At the DFT (PBEsol) level, MgCr2O4 (Cmcm) (remark: not the ground state) shows a largest spin moment on one atom of 2.491 μB. In experiments on MgCr2O4 (I41/amd), the ordered moment is 2.08 μB (for Cr, neutron diffraction). According to hybrid DFT (HSE06), the (001) surface plane of triclinic intermetallic ScPd4Au5 (No. 2) (12.1 Å thick) has a work function of 4.91 eV. At the DFT (PBEsol) level, tetragonal intermetallic Co3Pt4Ni (No. 139) (remark: without LO-TO splitting) shows a highest zone-center phonon of 266 cm⁻¹. According to optB86b-vdW, neutral H in an interstitial position in trigonal RbLiPdF6 (rubidium lithium palladium fluoride) (No. 149) (27-atom supercell, referenced to the pure elements) (remark: doubtful: it includes the strain energy of another functional's geometry) has a formation energy of -0.43 eV.